When Ti3Pd5 (P4/mmm) (biaxially strained by +3% in the (001) plane) is calculated with MACE-MPA-0 (machine-learned potential) (remark: without LO-TO splitting), the highest Γ-point phonon frequency is 222 1/cm. We ran PET-OMAD-S (machine-learned potential) on LiBC (P-6m2) (remark: without LO-TO splitting) and found that its highest Γ-point phonon frequency is 1074 1/cm. In experiments on LiBC (hexagonal, alternating B-C layers, P63/mmc), the highest zone-centre phonon is 1167 cm⁻¹ (single crystal, polarized Raman backscattering). When GaScIn2N4 (Cm) (biaxially strained by +1% in the (100) plane) is calculated with PBEsol (remark: without LO-TO splitting), the highest Γ-point phonon frequency is 586 1/cm. When HfV3P2 (I4mm) (biaxially strained by +0.75% in the (110) plane) is calculated with r2SCAN (remark: without LO-TO splitting), the highest Γ-point phonon frequency is 415 1/cm. When Ge6SiC (P3m1) is calculated with PBEsol (remark: without LO-TO splitting), the highest Γ-point phonon frequency is 629 1/cm. When Sr2Pb4Te5S (C2/m) (fixed Sr2Sn4Te5S cell) is calculated with PBEsol (remark: without LO-TO splitting), the highest Γ-point phonon frequency is 211 1/cm. When CaVZnF6 (P312) (+3.6% biaxial strain in the (0001) plane) is calculated with r2SCAN (remark: without LO-TO splitting), the highest Γ-point phonon frequency is 438 1/cm. We ran PBEsol on Mg2ZnAs2 (P3m1) (-2.25% biaxial strain in the (0001) plane) (remark: without LO-TO splitting) and found that its highest Γ-point phonon frequency is 314 1/cm. We ran HISS on Mg2C3 (magnesium sesquicarbide) (C2/m) (remark: without LO-TO splitting) and found that its highest Γ-point phonon frequency is 1772 1/cm. When SbGa3P2As2 (P3m1) (at a pressure of 4 GPa) is calculated with PET-MAD-S 1.6 (machine-learned potential) (remark: without LO-TO splitting), the highest Γ-point phonon frequency is 384 1/cm. When RbHgAlF6 (P312) (fixed RbHgGaF6 cell) is calculated with HSE06 (remark: without LO-TO splitting), the highest Γ-point phonon frequency is 539 1/cm. We ran HSE06 on RhSbSe (P2_13) (at a pressure of 10 GPa) (remark: without LO-TO splitting) and found that its highest Γ-point phonon frequency is 286 1/cm. When Pb6S5 (C2/m) (biaxially strained by +1% in the (001) plane) is calculated with PET-OMAD-S (machine-learned potential) (remark: without LO-TO splitting), the highest Γ-point phonon frequency is 219 1/cm. When Ag2HgSnSTe3 (Cm) (at a pressure of 4 GPa) is calculated with r2SCAN (remark: without LO-TO splitting), the highest Γ-point phonon frequency is 334 1/cm. When Na2CuAs (Cmcm) (+2% uniaxial strain along [001]) is calculated with r2SCAN (remark: without LO-TO splitting), the highest Γ-point phonon frequency is 294 1/cm. We ran r2SCAN on NbSi4C5 (I-4m2) (remark: without LO-TO splitting) and found that its highest Γ-point phonon frequency is 869 1/cm. When NbMoN (P4/nmm) (biaxially strained by -1% in the (001) plane) is calculated with MACE-MPA-0 (machine-learned potential) (remark: without LO-TO splitting), the highest Γ-point phonon frequency is 453 1/cm. We ran r2SCAN on Co2AuCu (P4/mmm) (remark: without LO-TO splitting) and found that its highest Γ-point phonon frequency is 237 1/cm. When CuGa3As2Te2 (P-4m2) is calculated with PET-MAD-S 1.6 (machine-learned potential) (remark: without LO-TO splitting), the highest Γ-point phonon frequency is 256 1/cm. When Ba2Nb2O7 (C2/m) (+3% uniaxial strain along [010]) is calculated with PBEsol (remark: without LO-TO splitting), the highest Γ-point phonon frequency is 881 1/cm. When RuNi2Al3 (P-3m1) is calculated with HSE03 (remark: without LO-TO splitting), the highest Γ-point phonon frequency is 364 1/cm. We ran LDA on NbNiSn (F-43m) (at a pressure of 4.5 GPa) (remark: without LO-TO splitting) and found that its highest Γ-point phonon frequency is 240 1/cm. When CdBe2S3 (I-4m2) is calculated with PET-OMAD-S (machine-learned potential) (remark: without LO-TO splitting), the highest Γ-point phonon frequency is 604 1/cm. We ran MACE-MPA-0 (machine-learned potential) on Ru4NiPdAl4 (Amm2) (remark: without LO-TO splitting) and found that its highest Γ-point phonon frequency is 306 1/cm. When Ag8Ga (I4/mmm) is calculated with PBEsol (remark: without LO-TO splitting), the highest Γ-point phonon frequency is 158 1/cm. When AgCuIn2S4 (I-42m) is calculated with PBEsol (remark: without LO-TO splitting), the highest Γ-point phonon frequency is 322 1/cm. When CdCN2 (cadmium cyanamide) (R-3m) (uniaxial ε_[11-20] = +1.5%, ε_⊥ = 0) is calculated with PBEsol (remark: without LO-TO splitting), the highest Γ-point phonon frequency is 2006 1/cm. We ran GAM on LaPb2 (I4_1/amd) (remark: without LO-TO splitting) and found that its highest Γ-point phonon frequency is 114 1/cm. We ran MACE-MPA-0 (machine-learned potential) on TaIr5 (C2/m) (fixed TaPt5 cell) (remark: without LO-TO splitting) and found that its highest Γ-point phonon frequency is 124 1/cm. We ran PBEsol on CdZn5S3Se3 (P3m1) (remark: without LO-TO splitting) and found that its highest Γ-point phonon frequency is 333 1/cm. We ran r2SCAN on Ag2CuSbS4 (I-4) (remark: without LO-TO splitting) and found that its highest Γ-point phonon frequency is 330 1/cm. When Fe2CuAl3 (P4/mmm) (uniaxial [110] strain of +0.75%) is calculated with r2SCAN (remark: doubtful: the cells may be in different spin or electronic states, so their differences needn't come from the stated change; without LO-TO splitting), the highest Γ-point phonon frequency is 369 1/cm.